- RbAgHfTe3 (P21/m): r²SCAN+rVV10 computed minimum direct band gap 0.43 eV, bandgap calculated with spin–orbit coupling (SOC) 0.28 eV
- NaInTeSe (Cc): r²SCAN+rVV10 computed minimum direct band gap 1.78 eV, bandgap calculated with spin–orbit coupling (SOC) 1.67 eV
- SrPbBr4 (C2/m, #12): hybrid DFT (HSE06) computed minimum direct band gap 4.03 eV, bandgap calculated with spin–orbit coupling (SOC) 3.40 eV, computed minimum direct band gap with spin-orbit coupling 3.48 eV
- C17H15FO3S (P-1, #2): hybrid DFT (HSE06) computed minimum direct band gap 4.10 eV, bandgap calculated with spin–orbit coupling (SOC) 4.07 eV
- BaUO2(PO4)F (P21/c): hybrid DFT (HSE06) computed minimum direct band gap 4.27 eV, bandgap calculated with spin–orbit coupling (SOC) 3.99 eV, computed minimum direct band gap with spin-orbit coupling 3.99 eV
- Ba6Te2Se3S (C2/m, #12): r²SCAN+rVV10 computed minimum direct band gap 2.09 eV, bandgap calculated with spin–orbit coupling (SOC) 1.82 eV
- In4ICl3 (Cmmm): hybrid DFT (HSE06) computed minimum direct band gap 1.40 eV, bandgap calculated with spin–orbit coupling (SOC) 1.35 eV, computed minimum direct band gap with spin-orbit coupling 1.35 eV
- Rb3Tl3MgBr8 (R-3m, #166): r²SCAN+rVV10 computed minimum direct band gap 3.77 eV, bandgap calculated with spin–orbit coupling (SOC) 3.47 eV
- Ba2MnNbO6 (C2/c, #15): hybrid DFT (HSE06) computed minimum direct band gap 2.68 eV
- Sr3Co2O5Cl2 (Imm2, #44): hybrid DFT (HSE06) computed minimum direct band gap 2.85 eV
- C4H8ClCuOS (P21/c, #14): hybrid DFT (HSE06) computed minimum direct band gap 4.67 eV, bandgap calculated with spin–orbit coupling (SOC) 4.63 eV
- Na2Nb2SeS3 (P3m1, #156): DFT (r2SCAN) computed minimum direct band gap 1.16 eV
- monazite-type yttrium orthophosphate: hybrid DFT (HSE06) computed minimum direct band gap 7.63 eV, bandgap calculated with spin–orbit coupling (SOC) 7.62 eV; vs measured: YPO4 (I41/amd): optical gap = 8.55 eV (powder, 7 K, exciton peak in VUV luminescence excitation spectrum), band gap = 8.1 eV
- dibarium silicide (Ba2Si) (Fm-3m, #225): hybrid DFT (HSE06) computed minimum direct band gap 0.39 eV, bandgap calculated with spin–orbit coupling (SOC) 0.33 eV, computed minimum direct band gap with spin-orbit coupling 0.33 eV
- Fr2PuO5 (P4/mmm, #123): r²SCAN+rVV10 computed minimum direct band gap 0.47 eV, bandgap calculated with spin–orbit coupling (SOC) 0.00 eV
- Ag2PdF6 (P-31m, #162): hybrid DFT (HSE06) computed minimum direct band gap 2.31 eV, bandgap calculated with spin–orbit coupling (SOC) 2.25 eV
- Eu2InSbO7 (Imma): hybrid DFT (HSE06) computed minimum direct band gap 2.62 eV
- Zn2SiS4 (I-42m, #121): hybrid DFT (HSE06) computed minimum direct band gap 4.38 eV, bandgap calculated with spin–orbit coupling (SOC) 4.11 eV
- AgCoPO4 (I-4): hybrid DFT (HSE06) computed minimum direct band gap 3.81 eV
- C18H36F6N4NiO6S4 (P-1, #2): hybrid DFT (HSE06) computed minimum direct band gap 4.03 eV, bandgap calculated with spin–orbit coupling (SOC) 4.02 eV
- Li6VCl8 (Fm-3m): GW (G0W0 from r²SCAN) computed minimum direct band gap 5.07 eV, bandgap calculated with spin–orbit coupling (SOC) 5.07 eV, QP renormalization factor Z_VBM 0.75, QP weight at the CBM 0.75
- RbLuP2O7 (P21/c, #14): hybrid DFT (HSE06) computed minimum direct band gap 6.96 eV, bandgap calculated with spin–orbit coupling (SOC) 6.84 eV
- CsFeAlH6 (P312, #149): hybrid DFT (HSE06) computed minimum direct band gap 3.17 eV, bandgap calculated with spin–orbit coupling (SOC) 2.94 eV
- KVS3 (P21/m): hybrid DFT (HSE06) computed minimum direct band gap 0.80 eV, bandgap calculated with spin–orbit coupling (SOC) 0.66 eV, computed minimum direct band gap with spin-orbit coupling 0.80 eV